DFT results

Calculations on La$_{2}$IrAg (space group P4/mmm, no. 123) with MACE-MPA-0 (machine-learned potential) yield a cell volume per atom of 25.0 Å^3/atom.
With GGA-PBEsol, we obtain for Pb$_{2}$AlNbO$_{6}$ (space group Fm$\bar{3}$m, no. 225) a cell volume per atom of 12.0 Å^3/atom.
Calculations on K4SiGeP4 (space group I222) (-2% uniaxial strain along [001]) with GGA-PBEsol yield a cell volume per atom of 26.9 Å^3/atom.
With r²SCAN, we obtain for Pb2CaAsBr2Cl (space group P4/mmm) a cell volume per atom of 31.7 Å^3/atom.
Calculations on ordered Ge$_{1.5}$Si$_{1.5}$C (space group Pmm2, no. 25) with HISS yield a cell volume per atom of 15.5 Å^3/atom.
With LDA, we obtain for Hf$_{4}$PbGeAs$_{6}$ (space group I$\bar{4}$2m, no. 121) a cell volume per atom of 18.9 Å^3/atom.
Calculations on HfSe (space group P6$_{3}$/mmc, no. 194) with OFR2 yield a cell volume per atom of 18.8 Å^3/atom.
Calculations on LiLaYC$_{3}$O$_{9}$F (space group P3m1, no. 156) with vdW-DF2 yield a cell volume per atom of 11.9 Å^3/atom.
With GGA-PBEsol, we obtain for AuNi$_{2}$Si (space group I4/mcm, no. 140) a cell volume per atom of 12.5 Å^3/atom.
Calculations on V$_{3}$Zn$_{4}$ (space group P6/mmm, no. 191) with LDA yield a cell volume per atom of 13.2 Å^3/atom.
As measured, Cu2O (Pn-3m) has a volume of 12.97 Å³/atom (diffraction). Calculations on cuprite (Cu$_{2}$O) with HSE yield a cell volume per atom of 13.1 Å^3/atom.
With GGA-PBEsol, we obtain for Ta$_{10}$NbV (space group C2/m, no. 12) a cell volume per atom of 17.3 Å^3/atom.
Calculations on beta-Ca$_{3}$N$_{2}$ with CAM-B3LYP yield a cell volume per atom of 18.0 Å^3/atom.
Calculations on Pt$_{2}$AgB (space group P$\bar{3}$m1, no. 164) with mBEEF yield a cell volume per atom of 14.2 Å^3/atom.
Calculations on Fe3MnB2 (space group Fmm2) with r²SCAN yield a cell volume per atom of 9.3 Å^3/atom.
In the lab, LuN (Fm-3m) shows a volume of 13.53 Å³/atom (diffraction). Calculations on LuN (space group F$\bar{4}$3m, no. 216) with PET-MAD-S 1.6 (machine-learned potential) yield a cell volume per atom of 16.4 Å^3/atom.
Calculations on B2 PdIn (+2.25% uniaxial strain along [111]) with r²SCAN yield a cell volume per atom of 17.6 Å^3/atom.
With SCAN, we obtain for WC-type RuB a cell volume per atom of 10.0 Å^3/atom.
Calculations on Ag$_{2}$Ga$_{2}$GeO$_{6}$ (space group C2/m, no. 12) (at 6 GPa) with r²SCAN yield a cell volume per atom of 11.9 Å^3/atom.
With GGA-PBEsol, we obtain for In2Ga2AsBi3 (space group Pmm2) a cell volume per atom of 32.2 Å^3/atom.
As measured, La2Ti2O7 (P21) has a volume of 12.65 Å³/atom (diffraction). With PET-OMAD-S (machine-learned potential), we obtain for La$_{2}$Ti$_{2}$O$_{7}$ (space group C2/m, no. 12) (remark: doubtful: it relaxed to a cell whose proportions differ from the given one's by over 8%) a cell volume per atom of 16.8 Å^3/atom.
With GGA-PBEsol, we obtain for Ni$_{2}$AgCuIn$_{2}$ (space group P3m1, no. 156) (-2% biaxial strain in the (11-20) plane) a cell volume per atom of 14.5 Å^3/atom.
With PET-OMAD-S (machine-learned potential), we obtain for ordered Sc$_{0.5}$Al$_{0.5}$N (space group R3m, no. 160) a cell volume per atom of 12.3 Å^3/atom.
Calculations on SnSiGe2 (space group Pmn21) with PET-OMat-S (machine-learned potential) yield a cell volume per atom of 25.7 Å^3/atom.
Calculations on stannite-type Cu$_{2}$ZnGeTe$_{4}$ with PET-OMat-S (machine-learned potential) yield a cell volume per atom of 28.0 Å^3/atom.
Calculations on BaCu$_{2}$ (space group Fd$\bar{3}$m, no. 227) with r²SCAN+rVV10 yield a cell volume per atom of 20.5 Å^3/atom.
Calculations on SrW2O6 (space group C2/m) (-1.5% biaxial strain in the (001) plane) with HISS+SOC yield a cell volume per atom of 13.6 Å^3/atom.
With rVV10, we obtain for Mg2HfZr7Zn2 (space group I4mm) (+3% uniaxial strain along [001]) a cell volume per atom of 22.1 Å^3/atom.
Calculations on Na$_{6}$OTe$_{2}$ (space group Fm$\bar{3}$m, no. 225) with HSE yield a cell volume per atom of 25.0 Å^3/atom.
With HSE, we obtain for BaTiMnAs2O (space group Pmmm) (remark: doubtful) a cell volume per atom of 19.9 Å^3/atom.
Calculations on Ti$_{8}$FeRuPd$_{2}$ (space group I4/mmm, no. 139) with GGA-PBEsol yield a cell volume per atom of 14.9 Å^3/atom.
Calculations on LiTeF6 (space group Fm-3m) with r²SCAN-L yield a cell volume per atom of 15.5 Å^3/atom.